Simulation summary

* RbLi2Bi (space group R3m), on the lattice of RbLi2Sb: PBEsol D(E) averaged from about 0.2 eV below to about 0.2 eV above E_F 0.054 states/eV per atom
* Rh (space group P63/mmc), -2% biaxial strain in the (0001) plane: PBEsol D(E) averaged from about 0.2 eV below to about 0.2 eV above E_F 1.373 states/eV per atom, Drude plasma energy ħω_p averaged over directions 8.674 eV, intraband plasma frequency ω_p (E ∥ ab) 8.639 eV, intraband plasma energy for polarisation parallel to the c axis 8.743 eV, direction-averaged ρλ 3.837 10⁻¹⁶ Ω m², ρ_0λ within the basal plane 4.191 10⁻¹⁶ Ω m²; vs lab value: Rh (Fm-3m): product of resistivity and mean free path 4.5 10⁻¹⁶ Ω m² (film, by Fuchs' model, Fuchs-Sondheimer fit of resistivity against thickness); unstrained Rh (Fm-3m): plasma energy 4.16 eV (from infrared Drude fit, optical), plasma energy 5.19 eV (from infrared Drude fit, optical)
* NbTi2RuN4 (space group P3m1): SOGGA D(E) averaged from about 0.2 eV below to about 0.2 eV above E_F 0.668 states/eV per atom
* PdAu2In (space group I-4m2): LDA (VWN) D(E) averaged from about 0.2 eV below to about 0.2 eV above E_F 0.402 states/eV per atom, mean magnitude of the group velocity on the Fermi surface 8.535 10⁵ m/s
* AgPdH3 (space group P63/mmc): r2SCAN D(E) averaged from about 0.2 eV below to about 0.2 eV above E_F 0.128 states/eV per atom
* Ag2Te2Se (space group C2/m): PBEsol D(E) averaged from about 0.2 eV below to about 0.2 eV above E_F 0.548 states/eV per atom
* SbRh3 (space group Pm-3m), -2.4% biaxial strain in the (001) plane: HISS D(E) averaged from about 0.2 eV below to about 0.2 eV above E_F 0.215 states/eV per atom, mean magnitude of the group velocity on the Fermi surface 5.128 10⁵ m/s, E_strained − E_unstrained 24.19 meV per atom, mean in-plane stress (negative in compression) -11.47 GPa
* TiTa3 (space group P4/mmm): r2SCAN D(E) averaged from about 0.2 eV below to about 0.2 eV above E_F 1.587 states/eV per atom, mean magnitude of the group velocity on the Fermi surface 4.062 10⁵ m/s
* AuIn2 (space group Fm-3m), +0.5% biaxial strain in the (110) plane: r²SCAN-L D(E) averaged from about 0.2 eV below to about 0.2 eV above E_F 0.355 states/eV per atom, mean magnitude of the group velocity on the Fermi surface 11.58 10⁵ m/s, E_strained − E_unstrained -1.560 meV per atom, mean in-plane stress (negative in compression) 0.296 GPa
* ZrTiAs (space group I4/mmm), at 15 GPa: r2SCAN D(E) averaged from about 0.2 eV below to about 0.2 eV above E_F 0.445 states/eV per atom
* Zr2TaRh (space group P4/mmm): HSE06 D(E) averaged from about 0.2 eV below to about 0.2 eV above E_F 0.581 states/eV per atom, mean magnitude of the group velocity on the Fermi surface 4.902 10⁵ m/s, VRH shear modulus G 63.41 GPa, Young's modulus (Voigt–Reuss–Hill average) 168.1 GPa, C11 233.9 GPa, C12 142.6 GPa
* NbPtNi4 (space group F-43m): HSE06 D(E) averaged from about 0.2 eV below to about 0.2 eV above E_F 0.486 states/eV per atom, VRH shear modulus G 111.0 GPa, Young's modulus (Voigt–Reuss–Hill average) 290.0 GPa, C11 388.3 GPa, C12 180.8 GPa, C44 116.1 GPa